According to r²SCAN, PbIn2ZrO6 (R32) has an atomic volume of 13.6 A^3/atom. According to GGA-PBEsol, Fe2CoNi (Pmma) (remark: doubtful) has an a-axis length of 4.958 angstrom, a cell length b of 3.487 angstrom and a unit-cell edge length c of 9.931 angstrom. According to GGA-PBEsol, MgLa2BiO6 (No. 148) (under 12 GPa) has a N(E) within ~0.2 eV of EF of 0.434 states/eV per atom. According to GGA-PBE, CuAu-ordered In0.5Ga0.5Sb (ε_biax = +1% in the (001) plane) has a calculated band gap of 0.00 eV. As measured, unstrained In0.5Ga0.5Sb (alloy, F-43m) has a band gap of 0.43 eV. According to MACE-MPA-0 (machine-learned potential), InAg7O4 (R-3m) (remark: doubtful: it relaxed to a cell whose proportions differ from the given one's by over 8%) has a bulk modulus of 37 GPa. At the GGA-PBEsol level, RbInH4 (No. 119) shows an atomic volume of 18.2 A^3/atom. According to r²SCAN, PZT 50/50 (No. 123) (remark: doubtful) has a directionally averaged hole effective mass (harmonic mean) of 0.484 m₀. At the PET-MAD-S 1.6 (machine-learned potential) level, Cd5HgTe6 (C2/m) shows a lowest zone-centre optic mode frequency (negative when imaginary) of -63.03 1/cm. According to PET-OMat-S (machine-learned potential), TaNbC (No. 156) (ε_biax = +4.5% in the (10-10) plane) has an atomic volume of 15.0 A^3/atom. According to MACE-MPA-0 (machine-learned potential), Ti2MoCN2 (P-3m1) has an elastic stiffness coefficient c11 of 419.8 GPa, an elastic stiffness coefficient c12 of 202.6 GPa, an elastic stiffness coefficient c13 of 183.5 GPa, an elastic stiffness coefficient c33 of 434.9 GPa and an elastic stiffness coefficient c44 of -159.4 GPa. At the GGA-PBE level, ordered Cd0.5Zn0.5Se (No. 26) shows an E_f of -0.65 eV atom⁻¹. At the r²SCAN level, TiPtNi2Si4 (No. 6) shows a N(E) within ~0.2 eV of EF of 0.418 states/eV per atom. At the GGA-PBE level, hcp silver (No. 194) (ε_biax = -2.4% in the (0001) plane) shows a N(E) within ~0.2 eV of EF of 0.285 states/eV per atom, an average band velocity magnitude at EF of 13.53 10⁵ m/s and a mean in-plane stress σ∥ (positive = tensile) of -4.688 GPa. At the RPBE level, PtNiSi2 (No. 26) (ε_biax = -2.25% in the (001) plane) (remark: doubtful: it includes the strain energy of another functional's geometry) shows a strain-induced change in total energy of 18.41 meV atom⁻¹. According to DFT-LDA, mercury(I) oxide (No. 224) (remark: doubtful) has a N(E) within ~0.2 eV of EF of 0.229 states/eV per atom. According to GGA-PBE, SnSi4C5 (P3m1) has a me* of 0.36 m₀. At the GGA-PBEsol level, SrBiSbO6 (No. 149) (under 10 GPa) shows a relative volume change of -9.697 %. According to GGA-PBE, Sc2Ni3Ge5 (No. 72) has a max. atomic spin moment ms of 0.000 μ_B. According to DFT-LDA, a 2D slab of SnSSe has a calculated band gap of 0.85 eV. According to DFT-LDA, RbHf2PCl6 (No. 123) has a N(E) within ~0.2 eV of EF of 1.103 states/eV per atom. According to DFT-LDA, nickeline (nickel arsenide) has an atomic volume of 13.5 A^3/atom. In the lab, it shows a volume of 14.07 Å³/atom (diffraction). According to PBE+D3(BJ), W3NbSe3Te5 (Pm) has an E_f of -0.31 eV atom⁻¹. At the HSE06+D3(BJ)-ATM level, Al4SnO8 (C2/m) shows a calculated minimum direct band gap of 5.473 eV. According to r²SCAN, Li2AgBi (Cmcm) (remark: doubtful; without LO-TO splitting) has an ω_max(Γ) of 342 1/cm.